DFT results

According to HSE03, BaO6RuSrTi (#216) has a computed band gap of 0.00 eV.
At the PBEsol level, V_C^{×} in C2CuSbSc4 (#187) (pure-element reservoirs, 32-atom supercell) shows a formation energy of 1.61 eV.
According to rigid-ion Morse (force field), a GeO4Sn(001) slab (#47) (9.8 Å thick) has a surface energy of 1.92 J/m2.
At the vdW-DF level, a (110) film of MgPd2Cu (about 11 Å thick, with Al for the outermost Cu) shows a density of states within about 0.2 eV of the Fermi level of 0.370 states/eV per atom.
At the LDA level, Cd_Zn in intermetallic Au3Zn (#187) (1 in every 9 substituted) (remark: doubtful) shows a density of states within about 0.4 eV of the Fermi level of 0.379 states/eV per atom.
According to r2SCAN, W_Sc in ScTe (scandium monotelluride) (#194) (25% W doping) has a lattice constant a of 4.329 Å, a lattice constant c of 12.23 Å, a mean distance from the doped site to its 6 nearest neighbours of 2.776 Å and a change in volume per atom of -2.663 %.
According to SevenNet-0 (machine-learned potential), Mg6SSe5Te2Zn2 (#42) has a formation energy of -1.06 eV/atom.
According to r2SCAN, a SSnTe(110) slab (#74) (11.1 Å thick) (remark: doubtful: this method may have relaxed the cell to another structure than the given one) has a computed band gap of 0.60 eV.
At the r2SCAN level, a neutral Te-on-Se antisite in Y8SiTe3Se3 (R-3m) (30-atom cell, from the pure elements) shows a formation energy of 1.25 eV.
At the HSE12s level, an intermetallic Au8In(100) slab (#12) (8.6 Å thick) shows a work function of 4.91 eV.
At the r2SCAN level, an intermetallic CoAgAl2(100) slab (#119) (9.1 Å thick) shows a computed band gap of 0.00 eV.
At the r²SCAN+SOC level, Sc substituting for Y in LaY2Ir7Cu2 (C2/m) (1 in 6) shows a density of states within about 0.4 eV of the Fermi level of 0.693 states/eV per atom.
According to r2SCAN, an intermetallic Ag9Cu(101) slab (#83) (10.1 Å thick) has a mean distance to the nearest neighbour of 2.767 Å, a distance between the film's outermost nuclei of 9.302 Å and a shortest distance between two atoms of 2.707 Å.
At the PBEsol level, the (11-20) surface of 1T-PdSe2 (P-3m1) (7.5 Å film) shows a computed band gap of 0.00 eV. Experimentally, bulk PdSe2 (layered pentagonal, Pbca) has a band gap of 0.49 eV (300 K, photoconductor spectral response).
At the OFR2 level, the zirconium aluminum arsenide Zr4AlAs (#124) shows a density of states within about 0.4 eV of the Fermi level of 0.682 states/eV per atom.
At the r2SCAN level, the barium strontium germanide Ba2SrGe6 (#71) shows a formation energy of -0.53 eV/atom.
According to HSE12s, Bi3AsSe3 (P21/m) has a computed smallest direct gap of 0.842 eV.
According to r2SCAN, V_Cs^{×} in CsMnBr3 (cesium manganese tribromide) (#194) (30-atom host supercell) (remark: not the ground state) has a net spin moment of the cell of 29 μB and a largest spin moment on one atom of 4.497 μB.
At the PET-OMat-S (machine-learned potential) level, ZrIr3Ge4 (Pm) shows a volume of 17.1 Å³/atom.
According to MS1, the (11-20) surface plane of lanthanum gold silicide LaAuSi (#187) (6.5 Å thick) (remark: doubtful: it includes the strain energy of another functional's geometry) has a surface energy of 1.23 J/m2.
At the PET-MAD-S 1.6 (machine-learned potential) level, Cl2INa (#194) shows an elastic constant C11 of 19.19 GPa, an elastic constant C12 of 8.25 GPa, an elastic constant C13 of 15.39 GPa, an elastic constant C33 of 65.10 GPa and an elastic constant C44 of -1.70 GPa.
According to HISS, an intermetallic V4Rh(001) slab (#12) (10.5 Å thick) has a computed band gap of 0.00 eV.
At the r2SCAN level, FeN4 (iron tetranitride) (#2) shows a lattice constant a of 2.960 Å, a lattice constant b of 3.747 Å, a lattice constant c of 3.769 Å, a density of 4.984 g/cm³, a mean distance to the nearest neighbour of 1.448 Å and a shortest distance between two atoms of 1.314 Å.
At the r²SCAN+D3(BJ)+SOC level, the (010) surface of MgY2F8 (C2/m) (10.5 Å film) shows an ionization energy of 8.78 eV.